{"formula": "monoclinic CaGe2O5", "xc": "DFT (PBEsol)", "calculated widest band gap in the vicinity of the Fermi level [eV]": 2.697, "calculated energy of the lowest unoccupied state relative to the highest occupied state [eV]": 2.697}
{"formula": "BaO6SnTi2", "sg": "P4mm", "xc": "CAM-B3LYP", "remark": "doubtful: it relaxed to a cell whose proportions differ from the given one's by over 8%", "calculated widest band gap in the vicinity of the Fermi level [eV]": 5.201, "calculated energy of the lowest unoccupied state relative to the highest occupied state [eV]": 5.201}
{"formula": "delafossite copper aluminum oxide", "sg": "R-3m", "case": "Co-for-Al substitution (Co_Al), sublattice concentration 1/16", "xc": "r2SCAN meta-GGA", "calculated widest band gap in the vicinity of the Fermi level [eV]": 1.657, "calculated energy of the lowest unoccupied state relative to the highest occupied state [eV]": 1.657}
{"formula": "α-nickel molybdate", "sg": "C2/m", "experimental value": "band gap 2.0 eV, ordered moment 1.62 μB (for Ni, 1.5 K, neutron powder diffraction)", "xc": "DSH", "calculated widest band gap in the vicinity of the Fermi level [eV]": 5.104, "calculated energy of the lowest unoccupied state relative to the highest occupied state [eV]": 5.104, "maximum local spin moment [Bohr magnetons]": 1.840}
{"formula": "palmierite-type Ba3Nb2O8", "sg": "R-3m", "xc": "SCAN+rVV10", "calculated widest band gap in the vicinity of the Fermi level [eV]": 5.193, "calculated energy of the lowest unoccupied state relative to the highest occupied state [eV]": 5.193}
{"formula": "BrF2K3", "sg": "Immm", "case": "S-for-Br substitution (S_Br), sublattice concentration 1/5", "xc": "HSE06 hybrid DFT", "calculated widest band gap in the vicinity of the Fermi level [eV]": 3.069, "calculated energy of the lowest unoccupied state relative to the highest occupied state [eV]": 1.912, "total magnetic moment per cell [Bohr magnetons]": 1, "maximum local spin moment [Bohr magnetons]": 0.870}
{"formula": "ordered In0.5Ga0.5P0.75As0.25", "sg": "Amm2", "case": "neutral P-on-In antisite defect (P_In), calculated in a cell of 32 atoms", "xc": "HSE06 hybrid DFT", "calculated widest band gap in the vicinity of the Fermi level [eV]": 0.605, "calculated energy of the lowest unoccupied state relative to the highest occupied state [eV]": 0.605}
{"formula": "Br6HgRbSc", "sg": "P312", "xc": "HSE06 hybrid DFT", "calculated widest band gap in the vicinity of the Fermi level [eV]": 3.203, "calculated energy of the lowest unoccupied state relative to the highest occupied state [eV]": 3.203}
{"formula": "zinc metasilicate ilmenite", "xc": "DD-r2SCANH", "calculated widest band gap in the vicinity of the Fermi level [eV]": 7.525, "calculated energy of the lowest unoccupied state relative to the highest occupied state [eV]": 7.525}
{"formula": "NaP2S6Sc", "sg": "Fdd2", "case": "Ge-for-P substitution (Ge_P), 25% Ge-doped", "xc": "SCAN0", "remark": "doubtful: a missing or small moment may come from starting with too little spin, or none", "calculated widest band gap in the vicinity of the Fermi level [eV]": 3.330, "calculated energy of the lowest unoccupied state relative to the highest occupied state [eV]": 0.000, "total magnetic moment per cell [Bohr magnetons]": 0.000, "maximum local spin moment [Bohr magnetons]": 0.000}
{"formula": "Br3KSr", "sg": "R-3", "case": "Se-for-Br substitution (Se_Br), 16.7% Se-doped", "xc": "r2SCAN meta-GGA", "calculated widest band gap in the vicinity of the Fermi level [eV]": 3.289, "calculated energy of the lowest unoccupied state relative to the highest occupied state [eV]": 1.003}
{"formula": "O5TaV", "sg": "Pmc21", "case": "neutral missing Ta atom (Va_Ta), calculated in a cell of 28 atoms", "xc": "GW (G0W0@r2SCAN)", "remark": "doubtful", "calculated widest band gap in the vicinity of the Fermi level [eV]": 0.975, "calculated energy of the lowest unoccupied state relative to the highest occupied state [eV]": 0.975}
{"formula": "BiI6K2Rb", "sg": "R3", "xc": "evGW0@r2SCAN", "calculated widest band gap in the vicinity of the Fermi level [eV]": 5.298, "calculated energy of the lowest unoccupied state relative to the highest occupied state [eV]": 5.298}
{"formula": "Br2H12Sr7", "sg": "P-6", "case": "neutral missing Br atom (v_Br) (23-fold site), calculated in a cell of 63 atoms", "xc": "DD-r2SCANH", "calculated widest band gap in the vicinity of the Fermi level [eV]": 2.897, "calculated energy of the lowest unoccupied state relative to the highest occupied state [eV]": 1.935, "total magnetic moment per cell [Bohr magnetons]": 1, "maximum local spin moment [Bohr magnetons]": 0.012}
{"formula": "BiCaIO2", "sg": "Cmcm", "xc": "vdW-DF3-opt2", "calculated widest band gap in the vicinity of the Fermi level [eV]": 2.715, "calculated energy of the lowest unoccupied state relative to the highest occupied state [eV]": 2.715}
{"formula": "MnGeO3", "sg": "Cmcm", "case": "neutral Ge vacancy, 30-atom cell", "xc": "r2SCAN-L", "remark": "not the ground state", "calculated widest band gap in the vicinity of the Fermi level [eV]": 0.298, "calculated energy of the lowest unoccupied state relative to the highest occupied state [eV]": 0.298}
{"formula": "CsH2N", "sg": "P1", "case": "C-for-N substitution (C_N), sublattice concentration 1/8", "xc": "RS-DDH", "calculated widest band gap in the vicinity of the Fermi level [eV]": 4.753, "calculated energy of the lowest unoccupied state relative to the highest occupied state [eV]": 4.753, "total magnetic moment per cell [Bohr magnetons]": 1, "maximum local spin moment [Bohr magnetons]": 0.410}
{"formula": "magnesium metasilicate perovskite", "case": "Sn-for-Si substitution (Sn_Si), 12.5% Sn-doped", "experimental value": "undoped MgSiO3 (enstatite, Pbca): band gap 8.8 eV (300 K, normal-incidence specular reflectance)", "xc": "HSE06 hybrid DFT", "calculated widest band gap in the vicinity of the Fermi level [eV]": 6.979, "calculated energy of the lowest unoccupied state relative to the highest occupied state [eV]": 6.979}
{"formula": "ordered Ge0.5625Si0.4375", "sg": "R3m", "xc": "GAM", "calculated widest band gap in the vicinity of the Fermi level [eV]": 0.725, "calculated energy of the lowest unoccupied state relative to the highest occupied state [eV]": 0.725}
{"formula": "Cd5MgSeTe5", "sg": "Pm", "xc": "r2SCAN meta-GGA", "calculated widest band gap in the vicinity of the Fermi level [eV]": 1.209, "calculated energy of the lowest unoccupied state relative to the highest occupied state [eV]": 1.209}
{"formula": "ordered Mg0.5Zn1.5SiO4", "sg": "Imm2", "case": "neutral missing O atom (v_O) (next to 1 Mg, 2 Si and 1 Zn), calculated in a cell of 28 atoms", "xc": "DD-r2SCANH", "calculated widest band gap in the vicinity of the Fermi level [eV]": 4.158, "calculated energy of the lowest unoccupied state relative to the highest occupied state [eV]": 4.158}
{"formula": "SrB2S4", "sg": "R-3", "xc": "HSE12s", "calculated widest band gap in the vicinity of the Fermi level [eV]": 3.857, "calculated energy of the lowest unoccupied state relative to the highest occupied state [eV]": 3.857}
{"formula": "S3SeSnZr", "sg": "P3m1", "xc": "HSE06+D3(BJ)", "calculated widest band gap in the vicinity of the Fermi level [eV]": 1.238, "calculated energy of the lowest unoccupied state relative to the highest occupied state [eV]": 1.238}
{"formula": "chalcopyrite AgAlS2", "sg": "I-42d", "case": "Rh substituting for Al, 1 in 8", "experimental value": "undoped AgAlS2 (chalcopyrite, I-42d): band gap 3.13 eV", "xc": "DFT-LDA", "calculated widest band gap in the vicinity of the Fermi level [eV]": 0.721, "calculated energy of the lowest unoccupied state relative to the highest occupied state [eV]": 0.000}